When triclinic Y2Ga2AlInN6 [P1] (uniaxially strained by +0.75% along [001]) is calculated with DFT-LDA, the directionally averaged hole effective mass (harmonic mean) is 1.545 m₀, the ΔE vs. the undeformed cell is 0.299 meV atom⁻¹ and the uniaxial stress (+ tensile, − compressive) is 1.028 GPa.
When Al3B5N8 [Imm2] (at 1.5 GPa) is calculated with rev-vdW-DF2, the V/N is 10 Å³/atom.
When tetragonal scandium orthoniobate (ScNbO4) [P-4m2] (cell parameters taken from YNbO4) is calculated with GGA-PBE (remark: doubtful), the conduction-band effective mass is 0.65 m₀.
We ran GGA-PBE on Ga2AlInAsBi3 [Cm] (+1% uniaxial strain along [010]) (remark: doubtful) and found that its density of states within about 0.2 eV of the Fermi energy is 0.068 states/eV per atom.
We ran PBE+rVV10L on hexagonal NaNbSeS [P-6m2] (uniaxially strained by -0.75% along [0001]) and found that its conduction-band effective mass is 0.53 m₀.
When t-tellurium (under biaxial strain of +1% in the (10-10) plane) is calculated with PBEsol+D3, the V/N is 32 Å³/atom. When unstrained Te (P3121) is measured, the volume is 34.00 Å³/atom (diffraction).
When a sheet of VCl3 is calculated with r²SCAN, the density of states within about 0.2 eV of the Fermi energy is 0.584 states/eV per atom, the spin polarisation in the vicinity of the Fermi level is 100 % and the max. atomic spin moment ms is 1.904 μB.
We ran LAK on monoclinic zirconium platinum selenide (ZrPtSe4) [P2/m] (remark: doubtful: it includes the strain energy of another functional's geometry) and found that its enthalpy of formation is -0.8 eV/atom.
When Ga5AsSb4 [R3m] is calculated with PET-MAD-S 1.6 (machine-learned potential), the single-crystal elastic constant C44 is 28.65 GPa.
We ran rev-vdW-DF2 on monoclinic manganese dichloride (MnCl2) [C2/m] (shear strain of +1.5% between the [010] and [100] directions) (remark: doubtful) and found that its directionally averaged hole effective mass (harmonic mean) is 2.048 m₀.
We ran GGA-PBE on tetragonal indium lithium oxide (InLiO) [P4/mmm] and found that its V/N is 14 Å³/atom.
We ran HSE03 on tetragonal Rb4KNaAu2O2 [P4/mmm] (under biaxial strain of -4.5% in the (001) plane) (remark: doubtful: the step to a band edge, which was taken from another method's bands, may not hold here) and found that its computed minimum direct band gap is 0.990 eV.
We ran r²SCAN on a sheet of HfZrS4 (+6% biaxial strain in its plane) and found that its ionization energy is 6.9 eV.
When fluorite-type PtGa2 (under biaxial strain of +1.6% in the (001) plane) is calculated with SevenNet-0 (machine-learned potential) (remark: without LO-TO splitting), the highest phonon wavenumber at q = 0 (without LO–TO splitting) is 151 1/cm.
We ran SevenNet-0 (machine-learned potential) on rhombohedral yttrium monoaluminate (YAlO3) [R-3c] and found that its V/N is 10 Å³/atom. Experimentally, YAlO3 (P63/mmc) has a volume of 12.34 Å³/atom (diffraction).
When a sheet of HfSeTe (+2.4% biaxial strain in its plane) is calculated with HSE, the computed VBM–CBM gap is 0.6 eV.
We ran GFN1-xTB (tight binding) on tetragonal ordered Sn0.25Si0.25Ge0.5 [P-4m2] (uniaxially strained by -1% along [100]) and found that its V/N is 25 Å³/atom.
When Na2CuF4 [P21/c] is calculated with r²SCAN, the net magnetic moment μ is 0.1 μB per atom.
We ran GGA-PBEsol on Li3N [P6/mmm] (-3% biaxial strain in the (10-10) plane) and found that its ΔE vs. the undeformed cell is 10.25 meV atom⁻¹ and its mean biaxial stress (tension positive) is -4.840 GPa.
We ran HSE on hexagonal titanium germanide (TiGe) [P63mc] (cell parameters taken from SnGe) and found that its computed VBM–CBM gap is 1.1 eV.
When orthorhombic strontium hafnium titanium oxide (Sr2HfTiO6) [Pmm2] (under biaxial strain of -1.5% in the (001) plane) is calculated with MACE-MPA-0 (machine-learned potential), the V/N is 13 Å³/atom.
We ran GGA-PBE on tetragonal ordered Hf0.5Ti0.5O2 [I-4m2] (P = 5 GPa) (remark: without LO-TO splitting) and found that its highest phonon wavenumber at q = 0 (without LO–TO splitting) is 688 1/cm.
We ran GGA-PBE on tetragonal ordered Ge0.5Si2.5N4 [I-4] (under biaxial strain of +0.8% in the (001) plane) and found that its a-axis lattice constant is 6.588 angstrom, its length of lattice vector c is 6.529 angstrom, its calculated density is 3.810 g/cm^3, its average nearest-neighbor distance is 1.763 angstrom, its minimum first-shell coordination distance d_min of N is 1.745 angstrom and its distance from N to its farthest first-shell neighbor is 1.851 angstrom.
When trigonal ordered WS0.75Se1.25 [P3m1] (under biaxial strain of -2% in the (0001) plane) is calculated with PBE+D3(BJ), the directionally averaged hole effective mass (harmonic mean) is 1.174 m₀, the ΔE vs. the undeformed cell is 12.96 meV atom⁻¹ and the mean biaxial stress (tension positive) is -5.592 GPa.